DFT results

Measurements on Mg0.25Zn0.75O (alloy, wurtzite, P63mc) find a band gap of 3.8 eV (film, 300 K, optical absorption). PBEsol gives ordered Mg₀.₂₅Zn₀.₇₅O (Cm, No. 8) (+5.4% shear strain between [010] and [100]) a calculated bandgap of 1.17 eV.
PBEsol predicts that ordered Ge₀.₈₇₅Si₀.₁₂₅ (P3m1, No. 156) has a V/N of 22.5 Å³ per atom.
LDA gives BaAl4 (I4/mmm) a density of electronic states g(E) within roughly 0.2 eV on either side of the Fermi level of 0.272 states/eV per atom.
PET-OMAD-S (machine-learned potential) gives Ge₄ScBi₃Te₁₀ (Pm, No. 6) a V/N of 30.5 Å³ per atom.
PBEsol predicts that Zr₄Al₂CN (P3̄m1, No. 164) (+2.4% biaxial strain in the (0001) plane) has a V/N of 17.1 Å³ per atom.
r²SCAN gives Al₃Te₄ (Fd3̄m, No. 227) a V/N of 28.1 Å³ per atom.
optB88-vdW predicts that TiTaWN₃ (Pm, No. 6) has a heat of formation of -1.26 eV/atom.
rSCAN predicts that WMnFe4 (P63mc) has a density of electronic states g(E) within roughly 0.4 eV on either side of the Fermi level of 0.662 states/eV per atom, a spin polarization near the Fermi level of -12.32 % and a largest single-site spin moment (m_max) of 3.395 μB.
LDA predicts that Zn5STe4 (R3m) has a V/N of 26.0 Å³ per atom.
MACE-MPA-0 (machine-learned potential) gives Mg₅In (R32, No. 155) a V/N of 22.9 Å³ per atom.
PBE predicts that AuGaO₂ (P3m1, No. 156) has a V/N of 13.9 Å³ per atom.
PBEsol predicts that Na₂TaNbO₆ (P4/mmm, No. 123) (remark: without LO-TO splitting) has a highest-frequency Γ mode without LO–TO splitting of 882 cm⁻¹.